{"compound": "AlGaN2", "space_group": "P3m1", "measured": "Al0.5Ga0.5N (alloy, P63mc): electronic permittivity = 4.4 (film, in the basal plane, infrared ellipsometry)", "method": "PBE", "lowest Γ-point phonon frequency excluding acoustic modes (imaginary reported as negative) [1/cm]": 182.0, "mean high-frequency relative permittivity": 5.189, "n∞ (orientational average)": 2.278, "birefringence Δn (ne − no)": 0.037}
{"compound": "In4AlP4As", "space_group": "Imm2", "method": "MACE-MPA-0 (machine-learned potential)", "lowest Γ-point phonon frequency excluding acoustic modes (imaginary reported as negative) [1/cm]": 52.98}
{"compound": "GeSnO4", "space_group": "P21/c", "system": "ε_biax = +0.8% in the (001) plane", "method": "rigid-ion Morse (force field)", "lowest Γ-point phonon frequency excluding acoustic modes (imaginary reported as negative) [1/cm]": 154.4}
{"compound": "TiNb7", "space_group": "P2/m", "method": "SevenNet-0 (machine-learned potential)", "lowest Γ-point phonon frequency excluding acoustic modes (imaginary reported as negative) [1/cm]": 56.82}